rubidium sesquioxide (#43) by r2SCAN (remark: metallic, and in good metals electrons carry most of the heat) -> K/G 3.06, longitudinal acoustic velocity 3.24 km/s, transverse elastic wave velocity v_t 1.54 km/s, Debye sound velocity v_D 1.74 km/s, Debye temperature (Θ_D) 191 K, minimum lattice thermal conductivity κ_min 0.48 W/(m K)
NiCoLa₂Si₄ (#38) by r2SCAN -> stiffness matrix element C44 81.6 GPa, stiffness matrix element C55 85.7 GPa, stiffness matrix element C66 57.3 GPa
RbCu2TaSe4 (Ama2) by r2SCAN+rVV10 -> dE_g/dP -27.6 meV/GPa, computed band gap volume deformation potential 0.69 eV, incompressibility K 25.1 GPa
Pt₂MnSc (#139) by r2SCAN -> interband imaginary permittivity ε″ at 0.5 eV 17, interband imaginary permittivity ε″ at 0.75 eV 35, interband imaginary permittivity ε″ at 1 eV 42, interband imaginary permittivity ε″ at 1.25 eV 32, interband imaginary permittivity ε″ at 1.5 eV 25, interband imaginary permittivity ε″ at 2 eV 17
CuRhMgSc (#216) by r2SCAN -> formation energy from the elements -0.5 eV/atom
Ga₂AuLiSe₄ (#82) by r2SCAN -> E_hull 42 meV atom⁻¹, cohesive energy (E_coh) 3.32 eV/atom, crystallographic density D_x 5.74 g/cc, E_form (SOC) -0.717 eV/atom
AlZn₂BaSi (#107) by r2SCAN -> elastic shear modulus 41.4 GPa, Young's modulus of elasticity 101 GPa, transverse contraction ratio 0.21, crystallographic density D_x 5.00 g/cc, incompressibility K 58.7 GPa, universal anisotropy factor A_U 0.46
Pd₁₂ZrLa₃ (#123) by r2SCAN -> average volume of lanthanum atoms by Bader partitioning 18.0 Å^3, average volume of zirconium atoms by Bader partitioning 12.8 Å^3, average volume of palladium atoms by Bader partitioning 18.3 Å^3
MgIn6WO12 (P-1) by r2SCAN+U -> elastic shear modulus 63.4 GPa, Young's modulus of elasticity 168 GPa, transverse contraction ratio 0.33, crystallographic density D_x 7.17 g/cc, incompressibility K 158 GPa, universal anisotropy factor A_U 0.46
AlIn₃Au₁₂ (#123) by r2SCAN -> plasma energy 7.43 eV, root mean square (RMS) electron velocity on the Fermi surface 11.4 ×10⁵ m/s, ρ_0λ product 10.6 ×10⁻¹⁶ Ω m², minimum plasma frequency 7.32 eV, Drude plasma energy (maximum over directions) 7.49 eV, ρ × λ (best axis) 10.3 ×10⁻¹⁶ Ω m²
SnInLiCl₆ (#163) by r2SCAN+rVV10 -> electric field gradient V_zz at Li -0.005 ×10²¹ V/m², electric field gradient asymmetry η at the lithium nucleus 0.00, magnitude of the Li quadrupole coupling constant 0.0052 MHz, position of the highest-frequency peak in the lithium NQR spectrum 0.0026 MHz, electric field gradient V_zz at In 0.50 ×10²¹ V/m², electric field gradient asymmetry η at the indium nucleus 0.00
Cu₄Zr₃Si₄ (#71) by r2SCAN -> average volume of zirconium atoms by Bader partitioning 14.0 Å^3, average volume of copper atoms by Bader partitioning 13.2 Å^3, average volume of silicon atoms by Bader partitioning 17.2 Å^3
TaRb₃H₈ (#15) by r2SCAN -> hole eff. mass (7° from [101]) 8.8 m0, hole eff. mass (b direction) 11 m0, hole eff. mass (8° from [101̄]) 15 m0
Ga₃Sc₉O₂ (#164) by r2SCAN -> μ_0M_s 0.17 T, spin polarization P at the Fermi energy 14 %
ScNiPtIn (F-43m) by r2SCAN -> elastic shear modulus 45.4 GPa, Young's modulus of elasticity 123 GPa, transverse contraction ratio 0.36, crystallographic density D_x 10.5 g/cc, incompressibility K 145 GPa, universal anisotropy factor A_U 2.3
TiTl₂I₄Cl₂ (#12) by r2SCAN+rVV10 -> electric field gradient V_zz at Tl -3.50 ×10²¹ V/m², electric field gradient asymmetry η at the thallium nucleus 0.06, electric field gradient V_zz at Ti -6.67 ×10²¹ V/m², electric field gradient asymmetry η at the titanium nucleus 0.02, magnitude of the Ti quadrupole coupling constant 39.9 MHz, position of the highest-frequency peak in the titanium NQR spectrum 8.54 MHz
AuCu₂Pt (#123) by r2SCAN -> plasma energy 6.55 eV, root mean square (RMS) electron velocity on the Fermi surface 9.25 ×10⁵ m/s, ρ_0λ product 11.2 ×10⁻¹⁶ Ω m², minimum plasma frequency 6.34 eV, Drude plasma energy (maximum over directions) 6.93 eV, ρ × λ (best axis) 9.98 ×10⁻¹⁶ Ω m²
IrCoSb₂ (#164) by r2SCAN -> d ln M/d ln V 15.9, incompressibility K 119 GPa
BaK₆O₄ (#186) by HSE06 -> computed band-gap energy 3.1 eV
Zn₂Ba₃Sb₄ (#12) by r2SCAN+rVV10 -> average QTAIM charge of Ba 1.29 e, average QTAIM charge of Zn 0.21 e, average QTAIM charge of Sb -1.07 e
marcasite FeTe2 (Pnnm) by r2SCAN -> splitting of the top two valence bands 0.61 eV
tetragonal lanthanum iron arsenide oxide by r2SCAN -> elastic shear modulus 46.0 GPa, Young's modulus of elasticity 116 GPa, transverse contraction ratio 0.26, crystallographic density D_x 6.48 g/cc, incompressibility K 80.2 GPa, universal anisotropy factor A_U 0.41 [experimental value: bulk modulus = 100 GPa (powder)]
WZrSrO₆ (#163) by r2SCAN shifted to the HSE06 gap -> threshold energy for direct absorption of 1 per micrometer 5.20 eV, computed absorption onset relative to the band gap 0.13 eV, threshold energy for direct absorption of 10 per micrometer 5.31 eV, direct contribution to the absorption coefficient at 589 nm 0.00 per μm, ideal PCE at 0.5 μm absorber thickness (direct transitions only) 0.0 %
Ce3CuSiS7 (P63) by r2SCAN -> μ_0M_s 0.13 T